Crystal; Symmetry; System; Method; Result; observed
SrZrSi2; Amm2; +1% biaxial strain in the (001) plane; DFT (PBEsol); "longest Zr bond length in the first coordination shell 2.840 Å; out-of-plane strain normal to (001) -1.429 %"; -
Ga2AlP3; P3m1; -; DFT (PBEsol); V/N 20 Å³ per atom; -
PtPd2Ni3Si3; Pm; +1% biaxial strain in the (001) plane; DFT (PBE); "a-axis length 6.349 Å; lattice parameter b 3.433 Å; cell parameter along the c axis 6.267 Å; crystal density 9.289 g cm⁻³; average distance from each atom to its closest neighbor 2.359 Å; min. Pd–1NN distance 2.310 Å"; -
ordered Mg0.375Zn0.625O; Pm; +2% uniaxial strain along [001]; r2SCAN meta-GGA; V/N 12 Å³ per atom; -
low cristobalite (SiO2); -; -; SevenNet-l3i5 (machine-learned potential); V/N 15 Å³ per atom; volume 14.27 Å³/atom (diffraction)
NbS2; P-3m1; -; PBE+D3(BJ); heat of formation -1.1 eV atom⁻¹; NbS2 (phase not stated): formation enthalpy -356 kJ/mol (298.15 K)
AlB2-type VB2; P6/mmm; -; r2SCAN meta-GGA; "electronic DOS in a window of about ±0.2 eV centered on the Fermi energy 0.380 states/eV per atom; Fermi-surface average of vF 5.137 10⁵ m/s"; -
W4N3; I4/mmm; -; MACE-MPA-0 (machine-learned potential); V/N 11 Å³ per atom; -
ordered Zr0.5Hf0.5O2; P-4m2; -; PET-OMat-S (machine-learned potential); lowest optical-branch frequency at the BZ center (negative for an imaginary mode) 72.95 cm⁻¹; -
AuPdSn2; P-3m1; -; PET-MAD-S 1.6 (machine-learned potential); heat of formation -0.3 eV atom⁻¹; -
GePbCSn; R3m; -; DFT-LDA; "electronic DOS in a window of about ±0.2 eV centered on the Fermi energy 0.212 states/eV per atom; Fermi-surface average of vF 5.000 10⁵ m/s; VRH shear modulus G 37.57 GPa; polycrystalline Young's modulus (Hill) 95.71 GPa; C11 121.2 GPa; C12 50.65 GPa"; -
InBr; Pm-3m; -; TPSS; calculated energy gap 0.9 eV; InBr (Cmcm): band gap 2.13 eV (single crystal, 2 K, wavelength-modulated absorption)